Q: What does r2SCAN+rVV10 give for the (110) surface of HgCd3Te4 in I-42m?
A: The surface energy is 0.34 J/m2.

Q: What does r2SCAN+D4 give for orthorhombic HfGeTe4 in Cmc2_1, no. 36?
A: The calculated least direct gap is 0.63 eV.

Task: estimate the r2SCAN+rVV10 result for the (201) surface of Tl2CS3 in Cmcm (remark: perhaps lowered by a distortion).
Answer: surface energy 0.22 J/m2

Task: estimate the r2SCAN meta-GGA result for trigonal GaScN2 in P3m1, no. 156.
Answer: volume 11.7 Å³/atom

Q: What does r2SCAN+rVV10 give for Ta2VSe2S4 in Cm?
A: The density is 6.39 g/cm³, the energy above competing phases is 30 meV/atom and the cohesive energy is 5.46 eV/atom.

Task: estimate the r2SCAN meta-GGA result for Lu5Cu4Zr10N20 in C2/m (remark: the magnetic order is undecided).
Answer: largest atomic moment 0.11 μB and size of the spin polarisation at Fermi level 52 %

Task: estimate the r2SCAN+rVV10 result for trigonal Hf3ScLiTe4Se4 in P3m1, no. 156.
Answer: density 6.65 g/cm³, energy above competing phases 28 meV/atom and cohesive energy 4.94 eV/atom

Task: estimate the r2SCAN meta-GGA result for tetragonal SrGeN2(102) in I-42d, no. 122.
Answer: surface energy 1.45 J/m2

Task: estimate the r2SCAN+rVV10 result for orthorhombic TlO2H in Cmc2_1, no. 36.
Answer: magnetic moment 0.00 μB/atom

Q: What does r2SCAN+rVV10 give for rhombohedral NbRbSe2 in R3m, no. 160?
A: The energy of the cheapest swap of two unlike atoms is 6.82 eV.

Experiment gives Ta2O5 (phase not stated) a density of 8.2 g/cm³ (given as specific gravity). Experiment gives Ta2O5 (rhombic) a cohesive energy of 7.1745 eV per atom (0 K).
Q: What does r2SCAN meta-GGA give for lambda-Ta2O5 in Pbam?
A: The density is 8.50 g/cm³, the energy above competing phases is 21 meV/atom and the cohesive energy is 7.33 eV/atom.

Experimentally, NdScO3 (Pnma) has a highest zone-centre phonon of 667 cm⁻¹ (295 K, polarized Raman).
Q: What does r2SCAN meta-GGA give for NdScO3 in Pnma (remark: without LO-TO splitting)?
A: The highest zone-center phonon is 670 cm-1.

Q: What does r2SCAN meta-GGA give for orthorhombic ReNbB2 in Amm2, no. 38?
A: The magnetic moment is 0.00 μB/atom.

Q: What does r2SCAN meta-GGA give for rhombohedral Rh2Sr3O9 in R-3c, no. 167?
A: The largest atomic moment is 1.02 μB, the magnetisation is 0.00 T and the lead of parallel spins over the best other order is -86 meV per magnetic atom.

Q: What does r2SCAN meta-GGA give for orthorhombic Ga2Ni5P in Cmmm, no. 65?
A: The calculated band gap is 0.00 eV.

Task: estimate the r2SCAN meta-GGA result for orthorhombic Cu27Se16 in Pmm2, no. 25.
Answer: bulk modulus 83 GPa

Q: What does r2SCAN meta-GGA give for trigonal Hf2C in P-3m1, no. 164?
A: The magnetic moment is 0.00 μB/atom.

Task: estimate the HSE06 hybrid DFT result for ThTaN3 in Pm-3m.
Answer: calculated least direct gap 0.90 eV and calculated band gap with spin-orbit coupling 0.60 eV

Q: What does r2SCAN meta-GGA give for K2Na2BaSrO4 in P-3m1?
A: The magnetic moment is 0.00 μB/atom.

Q: What does r2SCAN meta-GGA give for monoclinic Cr4NiKS8 in C2/m, no. 12?
A: The density is 3.68 g/cm³, the energy above competing phases is 26 meV/atom, the cohesive energy is 4.09 eV/atom and the states at Fermi level is 0.15 per eV per atom.

Task: estimate the HSE06 hybrid DFT result for monoclinic Ti3Al3La5O18 in C2/m, no. 12.
Answer: density 5.96 g/cm³ and energy above competing phases 25 meV/atom

Task: estimate the HSEsol result for KPaP2 in R-3m.
Answer: calculated least direct gap 2.13 eV, calculated band gap with spin-orbit coupling 1.98 eV, density 5.14 g/cm³ and energy above competing phases -5 meV/atom

Task: estimate the r2SCAN meta-GGA result for CsAuTe in Pmma.
Answer: formation energy -0.84 eV/atom

Q: What does DFT-LDA give for rhombohedral RuCuO2(11-23) in R-3m, no. 166?
A: The surface energy is 1.49 J/m2.

Task: estimate the RPBE result for tetragonal CdHgMg2S4(102) in I-42m, no. 121.
Answer: adsorption energy of H by RPBE 0.75 eV

Task: estimate the DFT-LDA result for LaNiIrGaGe in P4/nmm.
Answer: formation energy -0.72 eV/atom

Q: What does r2SCAN meta-GGA give for orthorhombic Re2ZnN4 in Pbcm, no. 57?
A: The volume is 10.9 Å³/atom.

Q: What does r2SCAN meta-GGA give for orthorhombic GeSiB6 in Imma, no. 74?
A: The density is 3.31 g/cm³, the energy above competing phases is -2 meV/atom and the cohesive energy is 5.72 eV/atom.

Q: What does r2SCAN meta-GGA give for the (01-11) surface of ZnCo2N2 in P-3m1 (no spin)?
A: The surface energy is 0.88 J/m2.

Task: estimate the r2SCAN meta-GGA result for orthorhombic HgPdYTe in Cmcm, no. 63 (no spin).
Answer: formation energy -0.84 eV/atom

Q: What does r2SCAN+rVV10 give for trigonal Sc2O in P-3m1, no. 164?
A: The shear modulus is 77 GPa and the Young's modulus is 188 GPa.

Task: estimate the r2SCAN meta-GGA result for tetragonal CdNb3 in P4/nmm, no. 129.
Answer: magnetic moment 0.00 μB/atom